| compound | symmetry | method | cell volume per atom [Å3/atom] | experimental value |
|---|---|---|---|---|
| YCuIn | P63/mmc | r²SCAN | 22 | - |
| KCuPuBr6 | C2/c | r²SCAN+U+rVV10 | 33 | - |
| EuF3 | P-3m1 | r²SCAN | 16 | EuF3 (Pnma): volume 12.74 Å³/atom (diffraction) |
| TaVMoO₆ | P3̄1c | r²SCAN+U | 11 | - |